Crystal	Symmetry	System	Functional	Remark	Result	lab value
Mo₃C₂	Pnma	at the lattice parameters of Cr₃C₂	LDA	-	computed band gap 0.0 eV	unstrained Mo3C2 (complex hexagonal, P63/mmc): band gap 0 eV (a metal, no gap)
fluorite-type CoSi2	Fm-3m	-	r2SCAN	-	cell volume per atom 12 Å³ per atom	volume 12.87 Å³/atom (diffraction)
SnGe₃C₄	C2/m	-	PET-OMAD-S (machine-learned potential)	-	relative energy E_rel (reference: Pm ordering) -9.542 meV per atom	-
Sc₂GaAlO₆	R3	-	r2SCAN	-	formation energy per atom -3.2 eV per atom	-
La2Mn2O3Se2	I4/mmm	-	HSE03	-	net magnetization 0.0 μ_B/atom	-
B1 sodium bromide	-	-	PBEsol	-	bulk modulus K 22 GPa	bulk modulus 19.9 GPa (298 K)
delafossite AgInO2	R-3m	-	LDA	-	computed band gap 0.3 eV	band gap 1.92 eV (α, delafossite)
Ge3As4	I-43d	-0.8% biaxial strain in the (001) plane	HSEsol	doubtful: the step to a band edge, which was taken from another method's bands, may not hold here	computed band gap 0.0 eV	-
PrCuO2	R-3m	-1% uniaxial strain along [1-100]	PBE	-	cell volume per atom 17 Å³ per atom	unstrained PrCuO2 (R-3m): volume 17.34 Å³/atom (diffraction)
HfSn₃O₈	P2/m	+2.4% biaxial strain parallel to (001), zero out-of-plane strain	PBE	-	hole effective mass (harmonic mean over directions) 1.937 m₀; strain energy 17.88 meV per atom; average in-plane stress (tensile positive) 8.866 GPa	-
SnGeS₂Se₂	Pm	+2.4% [001] uniaxial strain, lateral dimensions fixed	B3LYP	-	computed band gap 1.3 eV	-
Zr₆CO	P312	-	PBEsol	-	lattice parameter a 5.626 Å; lattice parameter c 5.264 Å; ρ 6.621 g cm⁻³; average distance from each atom to its closest neighbor 2.258 Å	-
Pb₃Sn₃WO₁₂	R3	-	PBEsol	-	formation energy per atom -1.6 eV per atom	-
CoPt2Ni	Pmmm	-1.5% biaxial strain in the (001) plane	EAM (force field)	-	strain energy 4.947 meV per atom; average in-plane stress (tensile positive) -4.144 GPa	-
Ru₃IrO₈	Cmmm	-	PBEsol	doubtful: it includes the strain energy of another functional's geometry	formation energy per atom -1.1 eV per atom	-
Hf₂ZrTiO₈	C222	+2.4% (001) biaxial strain	PBE	-	computed Eg^dir 2.996 eV	-
NbMo5IrPt	Pmm2	-	vdW-DF-cx	-	cell volume per atom 16 Å³ per atom	-
Hg₆SSe₅	P3m1	-	PBEsol	doubtful	C44 11.83 GPa; Hill-averaged Poisson ratio 0.384; longitudinal wave velocity of the polycrystalline aggregate 2.956 km s⁻¹; transverse sound velocity vt of the polycrystalline aggregate 1.284 km s⁻¹; Debye temperature from elastic constants 141.7 K	-
zirconium silicate	Pmma	at the lattice parameters of TiSiO₄	PBE	-	average distance from each atom to its closest neighbor 1.670 Å; ⟨dNN⟩ (Zr site, 4-fold coordination) 1.872 Å	-
Ta₂SiGe	Pmmm	-	PBEsol	-	DOS at the Fermi level 0.442 states/eV per atom; mean magnitude of the group velocity on the Fermi surface 7.362 10⁵ m/s; G_VRH 80.29 GPa; Young's modulus E in the Hill approximation 210.4 GPa; Hill-averaged Poisson ratio 0.310; longitudinal wave velocity of the polycrystalline aggregate 4.916 km s⁻¹	-
WMoS₂Se₂	-	sheet, uniaxial Δa/a0 = +3.2%, with a the shortest lattice vector	PBE	without LO-TO splitting	highest optical phonon frequency at Γ 395 cm⁻¹	-
SiSn	R3̄m	-1% (112̄0) biaxial strain	GFN1-xTB (tight binding)	-	cell volume per atom 27 Å³ per atom	-
W2ZnAl	P4/mmm	-	PBEsol	-	formation energy per atom 0.2 eV per atom	-
InGaAlP₃	P3m1	at the lattice parameters of InGaAlAs₃	PBEsol	-	min. optical phonon freq. at Γ (imag. as negative) 61.75 cm⁻¹	-